Calculations on MgPd3Pt2 (P-3m1, trigonal) with PET-OMat-S (machine-learned potential) (remark: without LO-TO splitting) yield a maximum zone-center phonon frequency (no LO-TO splitting) of 255 cm⁻¹. With HSE06 hybrid DFT, we obtain for La2PdSn3 (Cm, monoclinic) a calculated band gap of 0.00 eV. Calculations on H2GaCl5 (P1, triclinic) with r2SCAN+D3(BJ) yield a cell parameter a of 5.143 Å, a b-axis lattice constant of 6.415 Å, a c of 6.552 Å, a ρ of 2.236 g/cm3 and a mean NN distance of 1.696 Å. With r2SCAN meta-GGA, we obtain for MgZnSiO4 (Cmc2_1, orthorhombic) a hole effective mass m_h* harmonically averaged over directions of 1.418 m₀ and a highest phonon frequency at q = 0 for the cell used in the calculation of 854.0 cm⁻¹. With optPBE-vdW, we obtain for Fe3Pt2Ni (P4/mmm, tetragonal) a volume per atom of 13.3 Å³ per atom. With PET-OMat-S (machine-learned potential), we obtain for Ag2Ga2S3Te (C2, monoclinic) (+1.5% (010) biaxial strain) a volume per atom of 24.5 Å³ per atom. Calculations on TeSe2 (R-3m, rhombohedral) with HSE06 hybrid DFT yield a calculated band gap of 0.40 eV. With rSCAN, we obtain for MgLi2SnSe4 (I-4, tetragonal) (remark: doubtful: it includes the strain energy of another functional's geometry) a heat of formation of -1.10 eV/atom. With r2SCAN+D3(BJ), we obtain for Ti3Sn2S5Se5 (P3m1, trigonal) (at 2 GPa) a volume per atom of 21.1 Å³ per atom. With optB88-vdW, we obtain for Ag8Ge (I4/mmm, tetragonal) a density of states N(E) averaged over approximately E_F ± 0.4 eV of 0.277 states/eV per atom. Calculations on BaTeF6 (C2/m) with rev-vdW-DF2 (remark: doubtful) yield a hole effective mass m_h* harmonically averaged over directions of 1.063 m₀. With r2SCAN meta-GGA, we obtain for Ca4Pt2FeNiN2 (I4/mmm, tetragonal) (-0.8% (001) biaxial strain) (remark: without LO-TO splitting) a maximum zone-center phonon frequency (no LO-TO splitting) of 799 cm⁻¹. Calculations on PdCu2Sn4 (R-3m, rhombohedral) with SevenNet-0 (machine-learned potential) yield a heat of formation of -0.15 eV/atom. With LDA (VWN), we obtain for Mg3CdO4 (Pmmm, orthorhombic) ([100] axis strained uniaxially by -0.75%) a calculated band gap of 1.86 eV. Calculations on SnPtS4 (P2/m) with DFT (PBEsol) (remark: without LO-TO splitting) yield a maximum zone-center phonon frequency (no LO-TO splitting) of 372 cm⁻¹. With SevenNet-0 (machine-learned potential), we obtain for Mg2La2Ag2Si3Ge (C2, monoclinic) a bulk modulus of 76 GPa. Calculations on MgCd3STe3 (Pm, monoclinic) with DFT (PBEsol) yield a hole effective mass m_h* harmonically averaged over directions of 0.216 m₀, a polycrystalline shear modulus in the Voigt-Reuss-Hill approximation of 14.04 GPa, a Hill Young's modulus E_H of 37.96 GPa, a highest phonon frequency at q = 0 for the cell used in the calculation of 308.7 cm⁻¹, a ν_VRH of 0.352 and a longitudinal sound velocity v_l (polycrystalline) of 3.455 km s⁻¹. Calculations on Zr3N2 (R-3m, rhombohedral) (at 3 GPa) with r2SCAN meta-GGA yield a softest optical mode frequency at q = 0 (negative if unstable) of 101.2 cm⁻¹. With DFT (PBEsol), we obtain for CoNi2IrAl4 (Pmmm, orthorhombic) a softest optical mode frequency at q = 0 (negative if unstable) of 126.7 cm⁻¹, a λ of 0.229 and an electron mean free path at 300 K of 13.90 nm. Calculations on B4P2AsSb (Pmm2, orthorhombic) (at 5 GPa) with r2SCAN meta-GGA yield a cell parameter a of 3.331 Å, a b-axis lattice constant of 6.672 Å, a c of 4.742 Å, a ρ of 4.757 g/cm3, a mean NN distance of 2.008 Å and a distance from phosphorus to the closest atom in its first coordination shell of 1.969 Å. Measurements on unstrained Cu2ZnSnSe4 (kesterite, I-4) find a band gap of 1.05 eV (300 K, direct). Calculations on Cu2ZnSnSe4 (I-42m) (-2.4% uniaxial strain along [110]) with HISS yield a calculated band gap of 1.19 eV. With HSE06+D3(BJ), we obtain for Ta2NbVS8 (Pmm2, orthorhombic) (remark: doubtful: the cell isn't fully relaxed) a volume per atom of 18.1 Å³ per atom. Calculations on Rb4KH5 (R-3m, rhombohedral) with PET-OMAD-S (machine-learned potential) yield a softest optical mode frequency at q = 0 (negative if unstable) of 32.20 cm⁻¹. Measurements on Ac2O3 (P-3m1) at ambient pressure find a volume of 18.16 Å³/atom (diffraction). With DFT (PBEsol), we obtain for actinium(III) oxide (P-3m1, trigonal) (at 16 GPa) a volume per atom of 15.7 Å³ per atom. With PET-MAD-S 1.6 (machine-learned potential), we obtain for Cs4Sn3PbSb4 (P3m1) a Debye temperature derived from elastic moduli of 136.2 K. With DSH+SOC, we obtain for AlScIn2N4 (I4/mmm) (at 8 GPa) a calculated minimum direct band gap of 3.361 eV. With mBJ, we obtain for LiBa2AgAs2 (P-6m2, hexagonal) an electron effective mass m* of 0.44 m₀. With r2SCAN meta-GGA, we obtain for LiZrRuP (F-43m, cubic) a volume per atom of 14.1 Å³ per atom. Calculations on CaZn3Se3Te (R3m) with vdW-DF3-opt2 yield a heat of formation of -0.81 eV/atom. Calculations on Sc4Al2CN (P-3m1, trigonal) with DFT (PBEsol) yield a ρ of 3.276 g/cm3, a mean NN distance of 2.429 Å, a cell parameter a of 3.219 Å, a c of 14.68 Å and a ⟨d_NN⟩ (Al site, 12-fold coordination) of 3.144 Å. Calculations on Cs4Li4Te3Se (I4mm) with DFT (PBEsol) yield a calculated band gap of 2.25 eV. As measured, unstrained PtGe2 (Pnnm) has a volume of 17.39 Å³/atom (diffraction). With HISS, we obtain for PtGe2 (Pnnm) (-2% biaxial strain in the (001) plane) a volume per atom of 17.0 Å³ per atom.